Computed values

When cassiterite (SnO2) is calculated with DFT (PBE), the reciprocal of the direction-averaged inverse hole effective mass is 1.504 m₀.
We ran WC on Cu2NF in #115 and found that its density of states within about 0.2 eV of the Fermi energy is 0.325 states/eV per atom and its mean magnitude of the group velocity on the Fermi surface is 3.512 10⁵ m/s.
When MoO3 (Pnma) is measured, the volume is 12.69 Å³/atom (diffraction). When α-MoO3 in Pnma is calculated with DFT-LDA, the V/N is 12 A^3/atom.
Experiment gives CdSe (F-43m) a Young's modulus of 53 GPa (film, on GaSb (211)B substrate, nanoindentation). Experiment gives CdSe (P63mc) a hole mass of 0.6 m_e (density-of-states) and a shear modulus of 15 GPa (polycrystal, 298 K). When cubic CdSe in #216 is calculated with r2SCAN meta-GGA, the reciprocal of the direction-averaged inverse hole effective mass is 0.226 m₀, the Voigt–Reuss–Hill shear modulus is 15.09 GPa, the VRH Young's modulus is 41.26 GPa, the elastic stiffness constant C11 is 63.09 GPa and the elastic stiffness constant C12 is 46.43 GPa.
When Co2PI in #166 is calculated with MACE-MPA-0 (machine-learned potential), the softest optical mode frequency at q = 0 (negative if unstable) is 66.40 1/cm.
When 2H-WS2 in P63/mmc is calculated with DFT-LDA, the electron band mass is 0.52 m₀.
We ran rev-vdW-DF2 on InBNP in #156 and found that its V/N is 14 A^3/atom.
We ran HSE06 hybrid DFT on Ni3SO6 in #146 (+1.5% (0001) biaxial strain) (remark: not the ground state) and found that its largest atomic spin magnetic moment is 1.712 μ_B.
We ran PET-OMAD-S (machine-learned potential) on CuInClBr in #38 (remark: doubtful: it includes the strain energy of another functional's geometry) and found that its formation energy per atom is -0.4 eV atom⁻¹.
When Ge5SiN8 in #82 (+1.2% (001) biaxial strain) is calculated with DFT (PBEsol), the elastic strain energy is 2.522 meV atom⁻¹ and the average in-plane normal stress (+ tensile, − compressive) is 3.225 GPa.
When ZrGeSi2O8 in C2 is calculated with MS2, the electron band mass is 0.62 m₀.
Experiment gives ZnS (zincblende, F-43m) a bulk modulus of 77 GPa (low-temperature limit). When 4H-ZnS (initially P63mc, polymorph 2) is calculated with DFT (PBEsol), the bulk modulus K is 79 GPa.
We ran DFT (PBE) on RuCuAl in #216 (+1.5% (111) biaxial strain) and found that its softest optical mode frequency at q = 0 (negative if unstable) is 204.9 1/cm.
When TiGe in F-43m (at 4 GPa) is calculated with PET-OMAD-S (machine-learned potential) (remark: without LO-TO splitting), the maximum zone-center phonon frequency (no LO-TO splitting) is 281 1/cm.
When Ca2BiTaO6 in #14 is calculated with r2SCAN meta-GGA, the calculated direct band gap is 0.279 eV.
When PdCoOS in #160 (-1% (11-20) biaxial strain) is calculated with LAK, the V/N is 14 A^3/atom.
We ran PET-OMat-S (machine-learned potential) on Pd4C in #221 (remark: without LO-TO splitting) and found that its maximum zone-center phonon frequency (no LO-TO splitting) is 265 1/cm.
We ran DFT (PBE) on SnSi3 in #5 and found that its formation energy per atom is 0.3 eV atom⁻¹.
When NaLaTi2O6 in #123 is calculated with r2SCAN meta-GGA, the calculated energy gap is 2.4 eV.
When Ca4ZnO5 in I4/mmm is calculated with r2SCAN meta-GGA (remark: doubtful: it includes the strain energy of another functional's geometry), the formation energy per atom is -2.9 eV atom⁻¹.
We ran GFN1-xTB (tight binding) on In6GaAlN8 in Pm (at 6 GPa) and found that its V/N is 15 A^3/atom.
We ran DFT (PBE) on InGaO3 in R-3 (+3.6% biaxial strain in the (0001) plane, other dimensions held) and found that its mean NN distance is 2.070 angstrom, its minimum first-shell coordination distance d_min of In is 2.189 angstrom and its maximum distance from In to its first-shell neighbors is 2.349 angstrom.
We ran SevenNet-l3i5+D3(BJ) (machine-learned potential) on LiGaO2 in #123 (+1.6% [001] uniaxial strain) and found that its elastic strain energy is 2.905 meV atom⁻¹ and its uniaxial normal stress (compression negative) is 6.788 GPa.
As measured, WO3 (P21/c) has a smallest direct gap of 3.5 eV (direct optical gap, photoelectrochemical). When hexagonal WO3 in #191 is calculated with DFT (PBE), the calculated direct band gap is 1.363 eV.